According to r2SCAN meta-GGA, N5 Sc4 Ti1 [I4/mmm] has a formation energy of -2.12 eV/atom.

At the r2SCAN+U level, K1 Mn1 Na1 O2 [C2/c] shows a formation energy of -1.59 eV/atom.

At the r2SCAN meta-GGA level, Rh1 Sn1 Y1 [P6̄2m] shows a formation energy of -0.95 eV/atom.

According to r2SCAN+rVV10, O1 Sr2 Te1 [P4/nmm] has a formation energy of -2.54 eV/atom.

According to r2SCAN meta-GGA, Cu1 Er3 Ni3 [Cmcm] has a formation energy of -0.42 eV/atom.

According to vdW-DF-cx, orthorhombic dicalcium silicide [Pnma] has a formation energy of -0.52 eV/atom. In experiments on it, the formation enthalpy is -168 kJ/mol (powder, 298 K, Knudsen effusion mass spectrometry and microbalance).

According to r2SCAN meta-GGA, Ga1 Na1 S2 [I4̄2d] has a formation energy of -1.13 eV/atom.

At the HSEsol level, Bi2 Sn3 Te6 [R3̄m] shows a formation energy of -0.27 eV/atom.

According to r2SCAN meta-GGA, Mn2GaGe [I4mm] has a formation energy of -0.11 eV/atom.

According to r2SCAN meta-GGA, Co3 Fe2 Ga1 [P3̄m1] has a formation energy of -0.25 eV/atom.

At the r2SCAN+rVV10 level, As1 Be1 P1 Si1 [Cc] shows a formation energy of -0.37 eV/atom.

According to r2SCAN meta-GGA, Ga3 Rh1 Y4 [Pmm2] has a formation energy of -0.75 eV/atom.

At the HSE06 hybrid DFT level, Ca6SnO8 [Fm-3m] shows a formation energy of -2.78 eV/atom.

According to r2SCAN+rVV10, Li1 Te6 Zr3 [P3̄1m] has a formation energy of -1.10 eV/atom.

According to r2SCAN meta-GGA, Li1 Na3 O5 Te1 [P1̄] has a formation energy of -1.76 eV/atom.

At the r2SCAN meta-GGA level, Se1 Ti4 [P2/c] shows a formation energy of -0.33 eV/atom.

At the r2SCAN+U level, Co1 Na1 O3 Rb1 [C2/c] shows a formation energy of -1.39 eV/atom.

At the r2SCAN meta-GGA level, Al2 Ni1 [I4/mmm] shows a formation energy of -0.48 eV/atom.

According to HSE06 hybrid DFT, Ba4 In1 Nb1 O8 [Cmmm] has a formation energy of -2.69 eV/atom.

According to HSE06 hybrid DFT, N2 Sn3 Sr9 [P3̄m1] has a formation energy of -0.67 eV/atom.

According to r2SCAN meta-GGA, Li2Ni3Zn4 [P-3m1] has a formation energy of -0.19 eV/atom.

At the r2SCANh level, La4As2O9 [P1] shows a formation energy of -2.89 eV/atom.

At the r2SCAN+D4 level, S1 Si2 [Cmcm] shows a formation energy of -0.28 eV/atom.

According to r2SCANh, Ho1 K1 O2 [R3̄m] has a formation energy of -3.06 eV/atom.

According to r2SCAN meta-GGA, Sr-åkermanite (strontium magnesium disilicate) [P4̄2₁m] has a formation energy of -3.25 eV/atom. In the lab, it shows a formation enthalpy of -921.74 kcal/mol (298 K).

According to r2SCAN meta-GGA, In1 Sc1 Se2 [R3̄m] has a formation energy of -1.36 eV/atom.

At the r2SCAN+rVV10 level, Cd2 Se3 Zn1 [Cmc2₁] shows a formation energy of -0.76 eV/atom.

At the r2SCAN+rVV10 level, Cd1 Cs1 Li1 Te2 [I4̄m2] shows a formation energy of -1.07 eV/atom.

At the r2SCAN meta-GGA level, Ca1 Cu1 Ge1 [P6̄m2] shows a formation energy of -0.49 eV/atom.

At the r2SCAN meta-GGA level, N3 Sc2 Ti1 [C2/m] shows a formation energy of -2.10 eV/atom.

According to r2SCAN meta-GGA, HgAuSeF [P21/m] has a formation energy of -0.66 eV/atom.

According to r2SCAN meta-GGA, Ba2Ir3O8 [R-3m] has a formation energy of -1.54 eV/atom.